When Al4Pt2GaSi [P-6m2] is calculated with r2SCAN+rVV10+SOC, the mean atomic volume is 15.8 Å³ per atom.
Measurements on unstrained AuAl2 (Fm-3m) find a volume of 18.00 Å³/atom (diffraction). We ran r2SCAN-L on fluorite-type gold dialuminide (+2.4% (001) biaxial strain) and found that its mean atomic volume is 18.5 Å³ per atom.
We ran HSE06 on Ru2CuAl [Pmmm] and found that its mean atomic volume is 12.9 Å³ per atom.
When TaWGeSi3 [P4mm] (+1.6% (100) biaxial strain) is calculated with PET-MAD-S 1.6 (machine-learned potential), the mean atomic volume is 14.6 Å³ per atom.
We ran SG4 on W2TaVC4 [R-3m] and found that its mean atomic volume is 10.1 Å³ per atom.
When γ-trigermanium tetranitride (10 GPa) is calculated with TM, the mean atomic volume is 9.6 Å³ per atom.
We ran rev-vdW-DF2 on Ag2HgSiS3Te [Cm] and found that its mean atomic volume is 24.5 Å³ per atom.
When ordered Cd0.75Zn0.25Se [R3m] (4 GPa) is calculated with HSEsol, the mean atomic volume is 24.9 Å³ per atom.
When HfW [P4/nmm] is calculated with PET-OMat-S (machine-learned potential), the mean atomic volume is 18.9 Å³ per atom.
We ran HISS+SOC on La2RhNiB2N2 [P-4m2] and found that its mean atomic volume is 13.3 Å³ per atom.
When TaP2 (tantalum diphosphide) [P6/mmm] is calculated with MS1, the mean atomic volume is 14.4 Å³ per atom.
We ran PET-MAD-S 1.6 (machine-learned potential) on LiAt (lithium astatide) [F-43m] and found that its mean atomic volume is 37.0 Å³ per atom.
When ordered NaLiS0.5Se0.5 [P4mm] is calculated with PBEsol, the mean atomic volume is 18.4 Å³ per atom.
When InGaAl4N3P3 [Cm] is calculated with r2SCAN, the mean atomic volume is 15.8 Å³ per atom.
When LaAuZn2Ge [Fmm2] is calculated with r2SCAN, the mean atomic volume is 20.2 Å³ per atom.
When PbGe [Imm2] is calculated with PET-OMAD-S (machine-learned potential), the mean atomic volume is 31.5 Å³ per atom.
We ran r2SCAN on KYSe2 [R-3m] and found that its mean atomic volume is 29.1 Å³ per atom.
We ran SevenNet-0 (machine-learned potential) on Ta2WIr [Fm-3m] and found that its mean atomic volume is 16.8 Å³ per atom.
When Mg2SnGeN4 [Pmn21] (-1.5% uniaxial strain along [100]) is calculated with SCAN+rVV10, the mean atomic volume is 12.6 Å³ per atom.
When Ge2Si [P-3m1] (-1.5% (0001) biaxial strain) is calculated with PBEsol, the mean atomic volume is 21.3 Å³ per atom.
When YRhPdIn [F-43m] is calculated with PBEsol, the mean atomic volume is 18.2 Å³ per atom.
We ran r2SCAN on Hf2PdN [R3m] and found that its mean atomic volume is 15.1 Å³ per atom.
We ran rVV10 on Zr3S3SeTe2 [Cm] and found that its mean atomic volume is 26.8 Å³ per atom.
We ran rVV10 on I4Br3F [Imm2] and found that its mean atomic volume is 34.7 Å³ per atom.
When Be2ZnSe3 [Cc] (+1.2% (001) biaxial strain) is calculated with PBEsol, the mean atomic volume is 18.9 Å³ per atom.
When CsRb2InBr3Cl [Pm] is calculated with PET-OMat-S (machine-learned potential), the mean atomic volume is 42.7 Å³ per atom.
When LaO2 [Amm2] is calculated with PBEsol, the mean atomic volume is 15.1 Å³ per atom.
When HfPt2Cu [P4/mmm] is calculated with MACE-MPA-0 (machine-learned potential), the mean atomic volume is 15.5 Å³ per atom.
When Ti3TaGa2C2 [P3m1] is calculated with HSE06, the mean atomic volume is 13.6 Å³ per atom.
We ran r2SCAN on BeCd6SeTe6 [R3m] and found that its mean atomic volume is 32.7 Å³ per atom.
When ordered In0.75Al0.25P0.5Sb0.5 [Pmm2] is calculated with vdW-DF-C09, the mean atomic volume is 28.8 Å³ per atom.
We ran r2SCAN on MgAgBr3 [R-3] and found that its mean atomic volume is 27.1 Å³ per atom.